First-principles data

We ran HSE06 on ordered GaSb0.125As0.875 [F-43m] and found that its density is 5.28 g/cm³ and its energy above competing phases is 18 meV/atom.

We ran r2SCAN on Ir32In15SiB32 [C2/m] and found that its density is 13.66 g/cm³, its energy above competing phases is 38 meV/atom, its cohesive energy is 6.03 eV/atom and its states at Fermi level is 0.41 per eV per atom.

When NaTiTaSi2O8(SO4) [Cc] is calculated with r2SCAN, the volume is 14 Å³ per atom.

We ran r2SCAN on an interstitial He atom in Y2(CN2)3 (yttrium carbodiimide) [C2/m] and found that its binding energy of one added He atom is -0.51 eV, its volume that one added He atom takes up is 2.0 Å³ and its change of the cell's net moment with one He atom added is 0.00 μB.

When a neutral Cu vacancy in CuGeAsSe [Pmn21] is calculated with r2SCAN, the change of the net moment by a vacancy is 0.00 μB.

When CaRu2P2 [I4/mmm] is calculated with r2SCAN, the formation energy is -1.0 eV per atom.

We ran a hybrid's calculation of manganese's light (HSE06 ΔSCF on r2SCAN+U's structure, scaled to measurement) on CsMgAlF6 [Imma] and found that its energy of Mn²⁺'s emission is 2.052 eV.

We ran r2SCAN on AgPd5Se8 [F-43m] and found that its net magnetic moment is 0.0 μB per atom.

When Sr6YGa(BO3)6 [R-3] is calculated with r2SCANh, the calculated band gap is 6.4 eV.

When MnFe6Si [Cmmm] is calculated with r2SCAN, the density is 7.47 g/cm³, the energy above competing phases is 84 meV/atom, the cohesive energy is 4.54 eV/atom and the states at Fermi level is 0.53 per eV per atom.

When Ta4Tc [R-3m] is calculated with r2SCAN, the formation energy is -0.2 eV per atom.

When HoTaN2 [P63/mmc] is calculated with r2SCAN, the volume is 12 Å³ per atom.